{"formula": "RhCo", "sg": "P-6m2", "xc": "PBE", "net moment [μB per atom]": 1.24}
{"formula": "Sr₃ScFeO₆", "sg": "#167", "xc": "PBE+U", "net moment [μB per atom]": 0.00}
{"formula": "Co₃Sn₂", "sg": "#166", "xc": "PBEsol", "net moment [μB per atom]": 0.25}
{"formula": "Co5Ge2Si3", "sg": "P4/mmm", "case": "+1% biaxial strain in the (001) plane", "xc": "LDA", "net moment [μB per atom]": 0.19}
{"formula": "Na₂BaV₂O₇", "sg": "#63", "xc": "PBE+U", "net moment [μB per atom]": 0.00}
{"formula": "silver chromium disulfide (AgCrS₂)", "sg": "#164", "xc": "PBEsol", "net moment [μB per atom]": 0.75}
{"formula": "CoNiIn", "sg": "P3m1", "case": "+3% biaxial strain in the (0001) plane", "xc": "PBE", "net moment [μB per atom]": 0.42}
{"formula": "tetragonal perovskite monostrontium ruthenate", "sg": "#140", "case": "-3% biaxial strain in the (001) plane", "xc": "LAK", "net moment [μB per atom]": 0.40, "experiment": "unstrained SrRuO3 (orthorhombic): saturation moment per atom = 0.28 μB (low temperature)"}
{"formula": "MnTa₂W₂Cr", "sg": "#12", "xc": "PBEsol", "net moment [μB per atom]": 0.14}
{"formula": "Lu₂MnS₄ thiospinel", "xc": "PBE", "net moment [μB per atom]": 0.71}
{"formula": "FePt₂Ni", "sg": "#123", "case": "-2.4% uniaxial strain along [001]", "xc": "PBE", "net moment [μB per atom]": 1.06}
{"formula": "VMnB", "sg": "Fmmm", "case": "on the lattice of NbMnB", "xc": "PBE", "net moment [μB per atom]": 0.32}
{"formula": "Sc₂MnBiO₆", "sg": "#146", "xc": "PBEsol", "net moment [μB per atom]": 0.40}
{"formula": "NaTi₄Ni₃O₁₂", "sg": "#204", "xc": "PBE+U", "net moment [μB per atom]": 0.25}
{"formula": "CoCuIn₂", "sg": "#187", "case": "at 12 GPa", "xc": "PBEsol", "net moment [μB per atom]": 0.13}
{"formula": "YHfFe4", "sg": "F-43m", "case": "spins ferromagnetic", "xc": "r2SCAN", "net moment [μB per atom]": 1.13}
{"formula": "CrFeCu₄Ge₂", "sg": "#166", "xc": "PBEsol", "net moment [μB per atom]": 0.80}
{"formula": "ferric antimonate (FeSbO₄)", "sg": "#65", "case": "+2.4% uniaxial strain along [010]", "xc": "r2SCAN", "net moment [μB per atom]": 0.00}
{"formula": "L12 MnPt₃", "xc": "PBE", "net moment [μB per atom]": 1.04, "experiment": "net moment = 1.01 μB/atom (give or take 0.08, on a bulk sample)"}
{"formula": "V₅BSi₃", "sg": "#193", "xc": "PBE", "net moment [μB per atom]": 0.00}
{"formula": "Heusler ZnCo₂Ge", "case": "on the lattice of FeCo2Ge", "xc": "WC", "net moment [μB per atom]": 0.00}
{"formula": "ScMnNi2P2", "sg": "Pmn21", "case": "+3% biaxial strain in the (001) plane", "xc": "PBEsol", "net moment [μB per atom]": 0.61}
{"formula": "TiHf₂NbO₈", "sg": "#35", "xc": "WC", "net moment [μB per atom]": 0.08}
{"formula": "VPt₂Si₂Ge", "sg": "#69", "xc": "PBE", "net moment [μB per atom]": 0.00}